Ta3WRu (Cmcm) | r²SCAN | average volume per atom: 16.6 Å³ per atom
TiMoTc2 (Fm-3m) | r²SCAN | average volume per atom: 14.8 Å³ per atom
Ca2Pd6Sb (C2/m, #12) | r²SCAN | average volume per atom: 19.1 Å³ per atom
BaGe (Pnma) | r2SCAN+rVV10 | average volume per atom: 32.0 Å³ per atom [experiment: BaGe (Cmcm): volume 32.45 Å³/atom (diffraction)]
ZnNi2WO6 (R3) | r²SCAN | average volume per atom: 10.4 Å³ per atom
FeAsSe (P21/c) | r²SCAN | average volume per atom: 15.7 Å³ per atom
huntite-type LaFe3(BO3)4 | r2SCAN+U | average volume per atom: 10.3 Å³ per atom [experiment: volume 10.09 Å³/atom (diffraction)]
Sr23Ni24TiO72 (P1, #1) | r2SCAN+U | average volume per atom: 12.1 Å³ per atom
CdZn11Ti24O60 (Imm2) | r²SCAN | average volume per atom: 13.3 Å³ per atom
natisite-type Na2TiGeO5 | r²SCAN | average volume per atom: 12.6 Å³ per atom [experiment: volume 12.71 Å³/atom (diffraction)]
Ag40GeSi7O32 (Cm) | HSEsol | average volume per atom: 13.9 Å³ per atom
RaMn23F48 (P1, #1) | r2SCAN+U | average volume per atom: 13.2 Å³ per atom
Cd4BeTe5 (I-4, #82) | r²SCAN | average volume per atom: 32.2 Å³ per atom
Sm3AuO6 (P-1) | r²SCAN | average volume per atom: 14.4 Å³ per atom [experiment: volume 14.46 Å³/atom (diffraction)]
Sc4V23PdGe24 (C2, #5) | r²SCAN | average volume per atom: 15.2 Å³ per atom
PdIn12V3O28 (P1, #1) | r²SCAN | average volume per atom: 11.9 Å³ per atom
La5CuBi3 (P63/mcm, #193) | PBEsol | average volume per atom: 30.0 Å³ per atom
Ba8CaZn7As8F8 (I-4m2, #119) | r2SCANh | average volume per atom: 22.1 Å³ per atom
MgZr4N5 (I4/m, #87) | LDA | average volume per atom: 11.3 Å³ per atom
C6O3N6 (P63/m, #176) | r2SCAN+rVV10 | average volume per atom: 12.6 Å³ per atom
NdCu4Ag (F-43m) | r²SCAN | average volume per atom: 15.4 Å³ per atom
Fe3Si2O8 (P21/c, #14) | r2SCAN+U | average volume per atom: 11.0 Å³ per atom
Fe7Co2 (P-3m1, #164) | OFR2 | average volume per atom: 11.2 Å³ per atom
RhGaGe (P21/m, #11) | r²SCAN | average volume per atom: 16.8 Å³ per atom